Simulation summary

Cd₂Be₂S₃Te(11-20) surface [P3m1], slab thickness = 3.9 Å by MACE-MPA-0 (machine-learned potential) -> surface energy 0.01 J/m2
Cs₄Pb₄BrCl₁₁ [Pm] by MS2 -> mean electron mass 0.86 m_e
SnSi2GeO8 [P1] by r2SCAN meta-GGA -> mean electronic relative permittivity 2.589, long-wavelength refractive index (mean over directions) 1.609
SnSi₂Ge₃ [P3m1] by DFT-LDA -> density of states within about 0.4 eV of the Fermi level 0.080 states/eV per atom
InAl3As4 [P-43m] by DFT (PBE) -> lattice constant a 5.839 Å
Al₂NP [P3m1], Si substitutional on P, sublattice concentration 1/9 by DFT-LDA (remark: doubtful: the moment doesn't fit the electron count, so bands are partly filled on this k-mesh) -> net spin moment of the cell 0.688 μB, largest spin moment on one atom 0.090 μB
LuLaTe6 [Amm2], sheet, 2 layers by PBE+D3(BJ) -> mean distance to the nearest neighbour 3.110 Å, height between the outermost atoms 21.93 Å, mean spacing of the layers 12.74 Å
nickeline (NiAs), (11-20) slab, slab thickness = 7.2 Å by DFT (PBEsol) -> work function 4.99 eV
InBP₂ [R3m], Si substitutional on P (4-fold site), sublattice concentration 1/14 by PET-MAD-S 1.6 (machine-learned potential) -> substitution energy 1.53 eV
GeSi₉ [Cm], neutral interstitial Cu, Si-rich limit, 30-atom supercell by MACE-MPA-0 (machine-learned potential) -> defect formation energy 1.21 eV
WIrO₄ [I4₁md], Sb substitutional on Ir, with 12.5% antimony by DFT (PBE) -> density of states within about 0.4 eV of the Fermi level 0.477 states/eV per atom
Mg₂ZnO₃(001) surface [Immm], slab thickness = 9.1 Å by PET-OMAD-S (machine-learned potential) -> surface energy 2.18 J/m2
Y3ScB8 [P6/mmm] by MACE-MPA-0 (machine-learned potential) -> elastic Debye temperature 786.1 K
δ′-Ti2N [I41/amd], (001) surface, 4.4 Å film by DFT (PBEsol) -> mean distance to the nearest neighbour 2.079 Å, distance between the film's outermost nuclei 2.521 Å, shortest distance between two atoms 2.075 Å
Na₂CuO₂(010) surface [Immm], slab thickness = 4.5 Å by RPBE -> density of states within about 0.2 eV of the Fermi level 0.730 states/eV per atom, largest spin moment on one atom 0.000 μB
rock-salt ZnO [Fm-3m] by rigid-ion Morse (force field) -> volume 9.1 Å³/atom; vs observed: ZnO (P63mc): volume 11.90 Å³/atom (298 K, diffraction)
ThCu₂Si₂ [I4/mmm], neutral Cu self-interstitial, 25-site supercell, all Δμ = 0 relative to the elemental phases by r2SCAN+D3(BJ) -> defect formation energy 3.40 eV
CoNiAl₂(110) surface [P4/mmm], slab thickness = 6.0 Å by MEAM (force field) -> surface energy 1.49 J/m2
hexagonal MoP by DFT (PBEsol) -> energy of formation -0.76 eV/atom
EuGe2-type CaSi₂(11-20) surface, slab thickness = 3.9 Å by DFT (PBEsol) -> mean distance to the nearest neighbour 2.582 Å, distance between the film's outermost nuclei 2.025 Å, shortest distance between two atoms 2.321 Å
Al2Se3 [R3], neutral Se interstitial, 30-atom cell, Al-rich by DFT (PBEsol) -> defect formation energy 1.95 eV
SnGe [Fmmm], Zn substitutional on Ge, doped with 10% zinc and biaxially strained by +3% in the (001) plane by DFT-LDA -> density of states within about 0.4 eV of the Fermi level 0.423 states/eV per atom
TiTaRu₂ [P4/mmm] by DFT (PBEsol) (remark: without LO-TO splitting) -> top optical phonon 278 cm-1
rutile TiO₂(110) surface, slab thickness = 12.9 Å by HSE06 hybrid DFT -> ionization energy 8.51 eV; vs observed: ionisation energy 8 eV ((110) face)